Simulation summary

With DFT-r2SCAN, we obtain for monoclinic Sn2CaGe2O9 [No. 5] a volume per atom of 13.6 Å³/atom. Calculations on Ni3AuIn8 [Ibam] with SevenNet-l3i5 (machine-learned potential) yield a volume per atom of 19.9 Å³/atom. Calculations on monoclinic ZrAg4 intermetallic [No. 12] with EAM (force field) yield a volume per atom of 18.3 Å³/atom. Calculations on monoclinic indium aluminum arsenide InAl5As6 [No. 5] with r2SCAN+D4 yield a volume per atom of 23.5 Å³/atom. With vdW-DF3-opt2, we obtain for tetragonal copper zinc hafnium sulfide Cu2ZnHfS4 [No. 111] a volume per atom of 19.6 Å³/atom. With DFT-PBEsol, we obtain for monoclinic GaAgSeS [No. 7] a volume per atom of 22.6 Å³/atom. Calculations on orthorhombic Co4BC [No. 43] with HISS yield a volume per atom of 8.7 Å³/atom. Calculations on SrCo5P2 [Immm] with DFT-r2SCAN yield a volume per atom of 13.0 Å³/atom. With MACE-MPA-0 (machine-learned potential), we obtain for hexagonal Pd6InSn intermetallic [No. 187] a volume per atom of 16.6 Å³/atom. With r2SCAN+D3(BJ), we obtain for monoclinic ordered W0.5Mo0.5S0.5Se1.5 [No. 11] a volume per atom of 19.9 Å³/atom. Calculations on orthorhombic barium zincate [No. 63] with MS1 yield a volume per atom of 15.7 Å³/atom. In experiments on BaZnO2 (P3121), the volume is 17.00 Å³/atom (diffraction). With DFT-HSE06, we obtain for AgZn2AlSe4 [Fmm2] a volume per atom of 23.9 Å³/atom.